Simulation summary

Cs4TlI4Cl in I4, +1.6% uniaxial strain along [100] by r2SCAN -> mean atomic volume 54 Å³/atom
BNbO4 in F-43m, no. 216 by HSE06 -> mean atomic volume 18 Å³/atom; vs expt.: BNbO4 (I41/amd): volume 8.81 Å³/atom (diffraction)
Hg5Se4Te in R3m, no. 160 by r2SCANh+SOC -> mean atomic volume 30 Å³/atom
hexagonal diamond (carbon) by GFN1-xTB (tight binding) -> mean atomic volume 6 Å³/atom; vs expt.: volume 5.56 Å³/atom (diffraction)
KSnS3 in P-1, no. 2, -3% equibiaxial strain in (001) by WC -> mean atomic volume 27 Å³/atom
Hf3ScTi4As4 in I4mm, no. 107 by PBEsol -> mean atomic volume 17 Å³/atom
PdGa2S4 in C2/m, no. 12 by rVV10 -> mean atomic volume 21 Å³/atom
ZnCdAs2O7 in Cc, no. 9 by PBEsol -> mean atomic volume 13 Å³/atom
Ti2TaMo3 in Cmmm, no. 65, under uniaxial strain of +2% in the [100] direction by LDA -> mean atomic volume 15 Å³/atom
CuSnBi in F-43m, no. 216 by LDA -> mean atomic volume 23 Å³/atom
B19 MoIr in Pmma, no. 51, under uniaxial strain of -3% in the [001] direction by LDA -> mean atomic volume 14 Å³/atom; vs expt.: unstrained MoIr (Pmma): volume 14.64 Å³/atom (diffraction)
KInC2O6 in R-3 by HISS -> mean atomic volume 13 Å³/atom